Computed values

Q: What does PBEsol give for lutetium scandium bismuth telluride (Lu2Sc4Bi3Te3) (No. 12)?
A: The volume is 26.1 Å³ per atom.

Task: estimate the HSE06 result for Sr3As2P (P-62m).
Answer: volume 30.0 Å³ per atom

Q: What does PET-OMat-S (machine-learned potential) give for Cu2HgGeS3Te (No. 8)?
A: The volume is 22.5 Å³ per atom.

Q: What does r2SCAN+rVV10 give for FrPtH (Cmcm)?
A: The volume is 26.3 Å³ per atom.

Q: What does vdW-DF-C09 give for SrMg4Ge3 (P4/mmm)?
A: The volume is 22.6 Å³ per atom.

Q: What does PET-MAD-S 1.6 (machine-learned potential) give for Cs2CuCl (Cmcm)?
A: The volume is 42.4 Å³ per atom.

Q: What does SevenNet-0 (machine-learned potential) give for rubidium mercury selenide (Rb2HgSe) (No. 225)?
A: The volume is 36.5 Å³ per atom.

Task: estimate the HSE06 result for Ba2Zn2AsSbF2 (P4mm).
Answer: volume 23.0 Å³ per atom

Task: estimate the SCAN+rVV10 result for Cs5Rb3Te4 (Pm).
Answer: volume 49.2 Å³ per atom

Task: estimate the HSE06 result for lead selenide (PbSe2) (No. 58).
Answer: volume 32.2 Å³ per atom

Task: estimate the LDA result for TiClI3 (No. 186) (under 6 GPa).
Answer: volume 28.6 Å³ per atom

Measurements on unstrained InAs (F-43m) find a volume of 27.79 Å³/atom (diffraction).
Q: What does HISS give for rock-salt InAs (Fm-3m) (-1.5% uniaxial strain along [110])?
A: The volume is 22.4 Å³ per atom.

Task: estimate the PBEsol result for GaAl2B2As5 (No. 44).
Answer: volume 18.8 Å³ per atom

In experiments on PtMn (P4/mmm), the volume is 14.66 Å³/atom (diffraction).
Q: What does PET-OMat-S (machine-learned potential) give for PtMn intermetallic (No. 166) (remark: not the ground state)?
A: The volume is 13.4 Å³ per atom.

Task: estimate the r2SCAN result for Pb3Zn2S4Te (No. 160).
Answer: volume 29.8 Å³ per atom

Task: estimate the PBEsol result for yttrium nickel copper silicide (YNiCuSi2) (No. 119).
Answer: volume 14.9 Å³ per atom

Task: estimate the optB88-vdW result for ZrTaSe3Te (No. 156) (under 4 GPa).
Answer: volume 23.6 Å³ per atom

Task: estimate the vdW-DF2 result for Hf2Ti2SSe7 (P3m1).
Answer: volume 26.4 Å³ per atom

Task: estimate the WC result for SrCo2Al9 intermetallic (No. 191).
Answer: volume 17.3 Å³ per atom

Task: estimate the SG4 result for PtAg intermetallic (No. 194).
Answer: volume 15.6 Å³ per atom

Q: What does r2SCAN give for Pb4HgTeSe4 (No. 87)?
A: The volume is 29.4 Å³ per atom.

Q: What does PBEsol give for CaMgGa2Al intermetallic (No. 22)?
A: The volume is 20.5 Å³ per atom.

Task: estimate the r2SCAN result for YPd4CuGa2 (P4/mmm).
Answer: volume 15.7 Å³ per atom

Task: estimate the HISS result for LaPtSbO6 (No. 149).
Answer: volume 13.7 Å³ per atom